orthorhombic Y2Au3Ga4Al (C222), Hf_{Y} defect, 1-in-6 replacement / r²SCAN / lattice constant a 5.726 Å / lattice constant b 5.758 Å / lattice constant c 11.47 Å / mean distance from the doped site to its 16 nearest neighbours 3.316 Å / change in volume per atom -1.600 %
tetragonal BeAg2SnS4 (I-4), vanadium substituting for Sn, 1-in-4 replacement / r²SCAN / lattice constant a 5.694 Å / lattice constant c 10.25 Å / mean distance from the doped site to its 4 nearest neighbours 2.238 Å / change in volume per atom -2.054 %
monoclinic RhPtAg (P2/m) / r²SCAN / lattice constant a 4.775 Å / lattice constant b 2.762 Å / lattice constant c 6.957 Å / density 14.69 g/cm³ / mean distance to the nearest neighbour 2.713 Å / mean distance from Pt to its 12 nearest neighbours 2.773 Å
Ca2Pd3, film with its surfaces parallel to the (110) planes, film thickness ~9 Å / PBEsol / lattice constant a 5.443 Å / lattice constant b 8.076 Å / mean distance to the nearest neighbour 2.710 Å / height between the outermost atoms 7.961 Å
monoclinic Ag2HgSiS3Se (Cm) / HSE06 / lattice constant a 8.013 Å / lattice constant b 7.917 Å / lattice constant c 7.089 Å / density 5.508 g/cm³ / mean distance to the nearest neighbour 2.316 Å / β of the conventional cell 123.8 °
Mo5S3Se7 (Cm) / r2SCAN+D3(BJ) / lattice constant a 15.97 Å / lattice constant b 3.264 Å / lattice constant c 11.35 Å / density 6.338 g/cm³ / mean distance to the nearest neighbour 2.463 Å / β of the conventional cell 92.05 °
monoclinic LiInP2O7 (P2_1) / HSE06 / lattice constant a 4.954 Å / lattice constant b 8.508 Å / lattice constant c 7.088 Å
KNaHg2Br6 (R-3) / r²SCAN / lattice constant a 7.163 Å / lattice constant c 23.92 Å / density 4.418 g/cm³ / mean distance to the nearest neighbour 2.876 Å / shortest distance between two atoms 2.810 Å
tetragonal CdHg2ZnTe4 (P-42m), Ag_{Zn} defect, 1-in-4 replacement / r²SCAN / lattice constant a 6.466 Å / lattice constant c 6.445 Å / mean distance from the doped site to its 4 nearest neighbours 2.765 Å / change in volume per atom 0.417 %
rhombohedral MgHfO3 (R-3) / r²SCAN / lattice constant a 5.303 Å / lattice constant c 14.12 Å
orthorhombic Pb3O4 (Pbam) / PBEsol / lattice constant a 6.799 Å / lattice constant b 9.932 Å / lattice constant c 3.445 Å
stannite-type Cu2ZnSnS4, Pb_{Cu} defect, 1-in-10 replacement / r²SCAN / lattice constant a 5.468 Å / lattice constant c 11.05 Å / mean distance from the doped site to its 4 nearest neighbours 2.781 Å / change in volume per atom 4.268 %
galena (PbS) (Fm-3m), Tl_{Pb} defect, 1-in-16 replacement / r²SCAN / lattice constant a 5.968 Å / mean distance from the doped site to its 6 nearest neighbours 3.035 Å / change in volume per atom -0.378 %
delafossite PdCoO2 (R-3m), Sn substituting for Co, 1 in 7 / r²SCAN / lattice constant a 2.874 Å / lattice constant c 17.96 Å / mean distance from the doped site to its 6 nearest neighbours 2.038 Å / change in volume per atom 4.675 %
monoclinic Zr6AlC4 (P2_1/m), Cd_{Al} defect, 1-in-4 replacement / r²SCAN / lattice constant a 3.392 Å / lattice constant b 17.81 Å / lattice constant c 5.889 Å / mean distance from the doped site to its 6 nearest neighbours 2.858 Å / change in volume per atom 0.557 %
monoclinic SrPbCdO2Cl2 (Cm) / HSE06 / lattice constant a 12.28 Å / lattice constant b 3.904 Å / lattice constant c 7.535 Å
hexagonal Hf5CuPb3 (P6_3/mcm), Ta_{Hf} defect (8-fold site), Ta doping level: 10% / r²SCAN / lattice constant a 8.633 Å / lattice constant c 5.814 Å / mean distance from the doped site to its 8 nearest neighbours 2.998 Å / change in volume per atom -1.345 %
lanarkite-type Pb2MoO5 / HSE06 / lattice constant a 14.33 Å / lattice constant b 5.869 Å / lattice constant c 7.451 Å; vs measured: a = 14.217, b = 5.787, c = 7.329 Å (powder X-ray diffraction, on the paper's own axes)
K2ZnGe2O6 (C2221), In substituting for Zn, 1 in 4 / r²SCAN / lattice constant a 6.447 Å / lattice constant b 9.893 Å / lattice constant c 10.91 Å / mean distance from the doped site to its 4 nearest neighbours 2.117 Å / change in volume per atom 2.788 %
orthorhombic MoRh2Co (Pmm2) / PBEsol / lattice constant a 3.747 Å / lattice constant b 3.728 Å / lattice constant c 7.450 Å / density 11.51 g/cm³ / mean distance to the nearest neighbour 2.603 Å / mean distance from Rh to its 12 nearest neighbours 2.650 Å
Na2FeSe2 (Ibam) / HSE06 (remark: not the ground state) / lattice constant a 6.747 Å / lattice constant b 12.00 Å / lattice constant c 5.758 Å
Cs2PtCl2Br2 (Pmm2), Se substituting for Br, 1 in 8 / HSE06 / lattice constant a 4.831 Å / lattice constant b 7.734 Å / lattice constant c 7.737 Å / mean distance from the doped site to its nearest neighbour 2.337 Å / change in volume per atom 0.506 %
NiAuIn2, (11-20) film, about 8 Å thick / PBEsol / lattice constant a 5.170 Å / lattice constant b 7.194 Å / mean distance to the nearest neighbour 2.570 Å / height between the outermost atoms 6.118 Å
AlAsS4 (I-4) / HSE06 / lattice constant a 5.763 Å / lattice constant c 8.916 Å / density 2.581 g/cm³ / mean distance to the nearest neighbour 2.191 Å / mean distance from Al to its 4 nearest neighbours 2.267 Å
cubic TiFeIrGa (F-43m), Ru_{Ir} defect, 1-in-8 replacement / r²SCAN / lattice constant a 5.952 Å / mean distance from the doped site to its 8 nearest neighbours 2.554 Å / change in volume per atom -0.193 %
MnP-type VS / r²SCAN / lattice constant a 5.838 Å / lattice constant b 3.214 Å / lattice constant c 5.760 Å / density 5.101 g/cm³ / mean distance to the nearest neighbour 2.320 Å / shortest distance between two atoms 2.320 Å; vs measured: a = 5.854, b = 3.31, c = 5.825 Å (diffraction, on the paper's own axes); VS (hexagonal, P63/mmc): density = 4.89 g/cm³ (theoretical density)
cubic Ca3Cu4Ga4 (I-43m) / r²SCAN / lattice constant a 7.472 Å
hexagonal WMo2VTe8 (P-6m2), Sb_{W} defect, 1-in-4 replacement / r2SCAN+rVV10 / lattice constant a 3.570 Å / lattice constant c 28.77 Å / mean distance from the doped site to its 6 nearest neighbours 3.011 Å / change in volume per atom 2.676 %
monoclinic Pb5ZnS5Te (Cm), Bi_{S} defect (site 1 of 5), 1-in-10 replacement / r²SCAN / lattice constant a 24.88 Å / lattice constant b 4.228 Å / lattice constant c 6.740 Å / mean distance from the doped site to its 5 nearest neighbours 3.207 Å / change in volume per atom 1.619 %
monoclinic W3MoSe6Te2 (Cm), Cl_{Te} defect, 1-in-4 replacement / r2SCAN+rVV10 / lattice constant a 6.660 Å / lattice constant b 26.98 Å / lattice constant c 3.327 Å / mean distance from the doped site to its 3 nearest neighbours 2.500 Å / change in volume per atom -2.017 %
monoclinic WSi7C8 (Pm), Ge_{C} defect (site 2 of 8), 1-in-16 replacement / r²SCAN / lattice constant a 5.527 Å / lattice constant b 3.122 Å / lattice constant c 10.45 Å / mean distance from the doped site to its 4 nearest neighbours 2.176 Å / change in volume per atom 5.088 %
orthorhombic KTlSe3 (Cmc2_1), Sn_{Tl} defect, 1-in-8 replacement / r²SCAN / lattice constant a 7.639 Å / lattice constant b 10.40 Å / lattice constant c 7.557 Å / mean distance from the doped site to its 2 nearest neighbours 2.863 Å / change in volume per atom -0.948 %